Computed values

According to GW (G₀W₀@r2SCAN), BiCrS3 (space group P-1) has a computed largest spacing between adjacent energy levels near the Fermi level of 1.332 eV and a computed ε(lowest unoccupied) − ε(highest occupied) of 1.332 eV.

At the HSE06 level, ordered In0.2Ga0.8N (space group Cm) shows a computed largest spacing between adjacent energy levels near the Fermi level of 2.239 eV and a computed ε(lowest unoccupied) − ε(highest occupied) of 2.239 eV. Measurements on In0.2Ga0.8N (alloy, P63mc) find a band gap of 2.4 eV (film, 298 K, n-type, corrected for Fermi energy using interpolated electron mass, resonant Raman scattering).

At the GW (G₀W₀@HSE06) level, Zn substituting for B (4-fold site) in KB3H8 (space group P21/m) (16.7% Zn) shows a computed largest spacing between adjacent energy levels near the Fermi level of 3.822 eV and a computed ε(lowest unoccupied) − ε(highest occupied) of 3.113 eV.

According to SOGGA11, Al6PAsSb4 (space group P1) has a computed largest spacing between adjacent energy levels near the Fermi level of 0.316 eV and a computed ε(lowest unoccupied) − ε(highest occupied) of 0.316 eV.

According to TASK, R-Nb2O5 (space group C2/m) has a computed largest spacing between adjacent energy levels near the Fermi level of 3.223 eV and a computed ε(lowest unoccupied) − ε(highest occupied) of 3.223 eV. Measurements on Nb2O5 (amorphous) find a band gap of 3.4 eV.

According to TPSS, ordered In0.5Ga0.25Al0.25N (space group P-42m) has a computed largest spacing between adjacent energy levels near the Fermi level of 0.722 eV and a computed ε(lowest unoccupied) − ε(highest occupied) of 0.722 eV.

According to r2SCAN, InGaAl4P6 (space group P3m1) has a computed largest spacing between adjacent energy levels near the Fermi level of 1.437 eV and a computed ε(lowest unoccupied) − ε(highest occupied) of 1.437 eV.

According to DD-RSH-CAM, gold replacing beryllium (Au_{Be}) (site 1 of 2) in MgBe2Te3 (space group Cc) (1 in every 12 substituted) has a computed largest spacing between adjacent energy levels near the Fermi level of 2.056 eV, a total magnetization of the cell of 1 μB and a largest local magnetic moment (spin contribution) of 0.173 μB.

At the WC level, the neutral oxygen vacancy (V_{O}) (site 3 of 8) in ZrTi2GeO8 (space group Cm) (36-atom host supercell) shows a computed largest spacing between adjacent energy levels near the Fermi level of 1.679 eV and a computed ε(lowest unoccupied) − ε(highest occupied) of 1.679 eV.

According to r2SCAN+rVV10, BaFeS2O8 (space group P-3) has a computed largest spacing between adjacent energy levels near the Fermi level of 2.028 eV and a computed ε(lowest unoccupied) − ε(highest occupied) of 0.856 eV.

At the r2SCAN+D3(BJ)-ATM level, double perovskite Sr2CaMoO6 shows a computed largest spacing between adjacent energy levels near the Fermi level of 2.787 eV and a computed ε(lowest unoccupied) − ε(highest occupied) of 2.787 eV. When it is measured, the band gap is 2.7 eV (powder, diffuse reflectance).

At the HSE06 level, selenium replacing nitrogen (Se_{N}) (site 1 of 4) in Hf3N2O3 (space group Cm) (1 in every 8 substituted) (remark: doubtful) shows a computed largest spacing between adjacent energy levels near the Fermi level of 1.271 eV.

According to r2SCAN+D3(BJ), a neutral Hg vacancy in MgHgS2 (space group I-42d) (40-atom cell) has a computed largest spacing between adjacent energy levels near the Fermi level of 1.747 eV and a computed ε(lowest unoccupied) − ε(highest occupied) of 0.000 eV.

According to optB88-vdW, Bi substituting for Mg in antifluorite Mg2Ge (space group Fm-3m) (1 in 32) has a computed largest spacing between adjacent energy levels near the Fermi level of 0.203 eV and a computed ε(lowest unoccupied) − ε(highest occupied) of 0.000 eV. Experimentally, undoped Mg2Ge (Fm-3m) has a band gap of 0.57 eV (0 K, indirect).

At the evGW0@PBEsol level, P substituting for N (site 5 of 8) in YSc3Al4N8 (space group Cm) (3.12% P) (remark: doubtful: the cells may differ in a second way, such as a distortion that only some of them made, so their differences needn't come from the stated change) shows a computed largest spacing between adjacent energy levels near the Fermi level of 2.091 eV and a computed ε(lowest unoccupied) − ε(highest occupied) of 2.091 eV.

According to RS-DDH, CaVF4 (space group I4_1md) has a computed largest spacing between adjacent energy levels near the Fermi level of 5.440 eV, a computed ε(lowest unoccupied) − ε(highest occupied) of 5.440 eV and a largest local magnetic moment (spin contribution) of 2.459 μB.

At the r2SCAN+SOC level, PtGeS2Se (space group C2/m) shows a computed largest spacing between adjacent energy levels near the Fermi level of 1.103 eV and a computed ε(lowest unoccupied) − ε(highest occupied) of 1.103 eV.

According to HSE06, In substituting for Co (site 2 of 2) in Co2B2O5 (space group P-1) (1 in 8) has a computed largest spacing between adjacent energy levels near the Fermi level of 1.611 eV, a computed ε(lowest unoccupied) − ε(highest occupied) of 1.611 eV, a total magnetization of the cell of 20 μB and a largest local magnetic moment (spin contribution) of 2.698 μB.

According to HSE06, a neutral lanthanum-on-hafnium antisite defect (La_{Hf}) in La2HfO5 (space group Cmcm) (48-atom host supercell) has a computed largest spacing between adjacent energy levels near the Fermi level of 4.960 eV and a computed ε(lowest unoccupied) − ε(highest occupied) of 0.000 eV.

According to B1WC, the neutral yttrium vacancy (V_{Y}) (4-fold site) in ordered Sr0.5Ca0.5Y2S4 (space group R3m) (28-atom host supercell) (remark: doubtful: the cells may differ in a second way, such as a distortion that only some of them made, so their differences needn't come from the stated change) has a computed largest spacing between adjacent energy levels near the Fermi level of 1.693 eV, a computed ε(lowest unoccupied) − ε(highest occupied) of 1.553 eV, a total magnetization of the cell of 1 μB and a largest local magnetic moment (spin contribution) of 0.334 μB.

At the GW (G₀W₀@HSE06) level, Pd substituting for Sn in Ca2SnO4 (space group Pbam) (1 in 4) shows a computed largest spacing between adjacent energy levels near the Fermi level of 4.036 eV and a computed ε(lowest unoccupied) − ε(highest occupied) of 4.036 eV. In the lab, undoped Ca2SnO4 (Pbam) shows a band gap of 5.05 eV.

At the HSE06 level, bismuth replacing zinc (Bi_{Zn}) (site 1 of 3) in ordered Hg0.5Zn0.5Te (space group P1) (1 in every 6 substituted) shows a computed largest spacing between adjacent energy levels near the Fermi level of 0.977 eV and a computed ε(lowest unoccupied) − ε(highest occupied) of 0.000 eV.

According to PBEsol+U+SOC, nickel replacing boron (Ni_{B}) in Mg3BN3 (space group P4/mmm) (1 in every 4 substituted) (remark: doubtful: the moment doesn't fit the electron count, so bands are partly filled on this k-mesh) has a computed largest spacing between adjacent energy levels near the Fermi level of 0.700 eV and a computed ε(lowest unoccupied) − ε(highest occupied) of 0.000 eV.

According to vdW-DF, a neutral Zn vacancy (next to 2 Se and 2 Te) in Zn4Se3Te (space group Amm2) (32-atom cell) has a computed largest spacing between adjacent energy levels near the Fermi level of 0.986 eV and a computed ε(lowest unoccupied) − ε(highest occupied) of 0.000 eV.